[HSE06 hybrid DFT] CdIn5 (space group P4/mmm): electronic DOS in a window of about ±0.2 eV centered on the Fermi energy = 0.411 states/eV per atom
[r²SCAN+rVV10] ZrV2S2Se4 (space group C2/m): wavenumber of the lowest-lying optical phonon at the Brillouin zone centre (negative if imaginary) = 66.26 cm⁻¹
[HSE06 hybrid DFT] NiSnF6 (space group R-3), uniaxial [0001] strain of -3%: average volume per atom = 14.0 Å^3/atom [measured: unstrained NiSnF6 (R-3): volume = 13.18 Å³/atom (diffraction)]
[HSEsol] AgCuMgSiTe4 (space group I-4), fixed AgCuCdSiTe4 cell: calculated electronic band gap = 1.54 eV
[DFT (PBEsol)] TiNb2MoN4 (space group P3m1): average volume per atom = 10.2 Å^3/atom
[DFT-LDA] hexagonal diamond silicon, biaxial ε∥ = +3%, (10-10) plane: average volume per atom = 20.8 Å^3/atom [measured: unstrained Si (Fd-3m): volume = 20.02 Å³/atom (298 K, diffraction)]
[TM] CuPt2Zn (space group I-4m2): electronic DOS in a window of about ±0.2 eV centered on the Fermi energy = 0.626 states/eV per atom, ⟨vF⟩ = 4.306 10⁵ m/s
[r2SCAN meta-GGA] Fe2Pt3Ni (space group C2/m): total magnetic moment per atom = 1.47 μB per atom
[r2SCAN meta-GGA] Sc2TeS (space group R3m), biaxial ε∥ = +2%, (11-20) plane (remark: without LO-TO splitting): highest phonon wavenumber at q = 0 (without LO–TO splitting) = 323 cm⁻¹
[r2SCAN meta-GGA] NbSnO4 (space group P213) (remark: doubtful: two programs disagree under PBEsol): ΔHf = -2.06 eV/atom
[DFT (PBEsol)] LiSr2NSe (space group P4/mmm): modulus of rigidity (Hill average) = 39.93 GPa, Hill Young's modulus EH = 96.35 GPa, second-order elastic constant C11 = 130.8 GPa, second-order elastic constant C12 = 28.50 GPa, second-order elastic constant C13 = 20.03 GPa, second-order elastic constant C33 = 99.62 GPa
[r2SCAN meta-GGA] Sr6Bi3IBr2 (space group C2/m) (remark: without LO-TO splitting): highest phonon wavenumber at q = 0 (without LO–TO splitting) = 135 cm⁻¹